C2 Hf2 N1 Nb1 [I4mm]
functional: AM05
remark: doubtful: it includes the strain energy of another functional's geometry
heat of formation: -1.2 eV per atom

BaMg2Sb2 [Fddd]
functional: GGA-PBEsol
bulk modulus B0: 38 GPa

Mg2 V2 Zr1 [I4/mmm]
functional: r²SCAN
remark: not the ground state; doubtful
calculated density: 4.420 g/cm³
average nearest-neighbour interatomic distance: 2.789 Å
lattice constant a: 2.789 Å
unit-cell edge length c: 23.35 Å
mean bond length between the V site and its 12 nearest neighbours: 2.935 Å

B19 TiPt, +3% uniaxial deformation along [001]
functional: LAK
cell volume per atom: 16 Å³ per atom
measured: unstrained TiPt (Pm-3m): volume = 16.26 Å³/atom (diffraction)

NiSi2 [Fm-3m]
functional: DFT-LDA
density of electronic states g(E) within roughly 0.2 eV on either side of the Fermi level: 0.295 states/eV per atom
Fermi velocity averaged over the Fermi surface: 6.749 10⁵ m/s

In4 Ni1 Pd1 [P4/mmm]
functional: PET-OMat-S (machine-learned potential)
heat of formation: -0.3 eV per atom

Al6 As5 P1 [C222]
functional: PET-MAD-S 1.6 (machine-learned potential)
remark: without LO-TO splitting
highest phonon wavenumber at q = 0 (without LO–TO splitting): 417 cm^-1

O1 Se5 Zn6 [Pm]
functional: r²SCAN
harmonic mean of the directional hole effective masses: 0.283 m_0

LiYAuAl [F-43m]
functional: GGA-PBEsol
harmonic mean of the directional hole effective masses: 0.343 m_0
Voigt–Reuss–Hill shear modulus: 45.50 GPa
aggregate Young's modulus Y (VRH): 116.5 GPa
C11: 133.0 GPa
C12: 66.32 GPa

Nb1 Ni1 Si1 [I4/mmm]
functional: GGA-PBEsol
remark: without LO-TO splitting
highest phonon wavenumber at q = 0 (without LO–TO splitting): 409 cm^-1

calcium cyanamide [P6₃/mmc]
functional: GGA-PBEsol
remark: doubtful
average lattice thermal conductivity at room temperature: 16.02 W/(m K)
lattice thermal conductivity perpendicular to the c axis at room temperature: 16.42 W/(m K)
κL along the c axis at room temperature: 15.23 W/(m K)
isotropic average of the lattice thermal conductivity tensor at room temperature in the absence of isotopic disorder: 16.24 W/(m K)

wurtz-stannite Ag₂CdSiS₄
functional: WC
computed energy gap: 0.9 eV
measured: band gap = 2.56 eV (powder, diffuse reflectance)

rhombohedral Ba₂BiSbO₆
functional: HSE
calculated density: 7.457 g/cm³
average nearest-neighbour interatomic distance: 2.179 Å
lattice constant a: 6.066 Å
unit-cell edge length c: 14.70 Å
average distance from Bi to its 6 nearest neighbors: 2.318 Å
average distance from Sb to its 6 nearest neighbors: 1.996 Å
measured: a = 6.059, c = 14.781 Å (diffraction)

Ni1 Pd1 Si2 [P4/mmm], lattice parameters set to PdNiGa₂ values
functional: DFT-LDA
density of electronic states g(E) within roughly 0.2 eV on either side of the Fermi level: 0.418 states/eV per atom
Fermi velocity averaged over the Fermi surface: 6.461 10⁵ m/s

Ga3 In1 Sb5 Ti1 [R3m]
functional: PBEsol+DMFT
computed energy gap: 0.0 eV

NaGaAs [C2/m], +2.25% shear strain between [001] and [010]
functional: HSE
lowest zone-centre optic mode frequency (negative when imaginary): 83.39 cm^-1